DFT results

Mn2Co (Pnma) / r²SCAN / volume: 12.7 Å³ per atom
Sr2Cu2In (C2/c) / r²SCAN / volume: 25.4 Å³ per atom
K2CdPH (P21/m) / r²SCAN / volume: 24.2 Å³ per atom
MgCdO2 (R3m) / r²SCAN / volume: 13.9 Å³ per atom
NaNpF6 (Fm-3m) / r2SCAN+U / volume: 20.5 Å³ per atom
C14H22O4 (P-1) / r2SCAN+rVV10 / volume: 8.4 Å³ per atom
YNi8In3 (R3m) / r²SCAN / volume: 13.9 Å³ per atom
VPt2Au (P4/mmm) / r²SCAN / volume: 15.4 Å³ per atom
Cm2GeBr2 (P-3m1) / r2SCAN+rVV10 / volume: 30.3 Å³ per atom
K2Ac2Ti3O10 (I4/mmm) / r²SCAN / volume: 13.6 Å³ per atom
Cu2O (Imma) / r²SCAN / volume: 13.0 Å³ per atom [experiment: Cu2O (Pn-3m): volume = 12.97 Å³/atom (diffraction)]
Y3WO7 (Cmcm) / r2SCAN+U / volume: 13.1 Å³ per atom
RbCu2SnF8 (P-1) / r2SCAN+U / volume: 15.6 Å³ per atom
YIr2Ga3 (Cmcm) / r²SCAN / volume: 17.3 Å³ per atom
Y2Fe3Al9 (C2/c) / r²SCAN / volume: 16.2 Å³ per atom
Ba2MgAg4Ga3 (P-4m2) / r²SCAN / volume: 24.0 Å³ per atom
W2Ir3Zn (P4/mmm) / r²SCAN / volume: 14.5 Å³ per atom
CuFeV2O7 (C2) / r2SCAN+U / volume: 12.0 Å³ per atom
LiCu2BP2O8(OH)2 (P212121) / r2SCAN+U / volume: 10.2 Å³ per atom [experiment: volume = 10.24 Å³/atom (296 K, diffraction)]
Mn2FeCuN (P4/mmm) / r²SCAN / volume: 11.7 Å³ per atom
Hf4AlGe (I422) / r²SCAN / volume: 19.6 Å³ per atom
CaFe2O(BO3)2 (R32) / r2SCAN+U / volume: 14.2 Å³ per atom
HfZrNi4Al2 (P-6m2) / r²SCAN / volume: 14.3 Å³ per atom
Ti2CSb (P63/mmc) / r²SCAN / volume: 14.9 Å³ per atom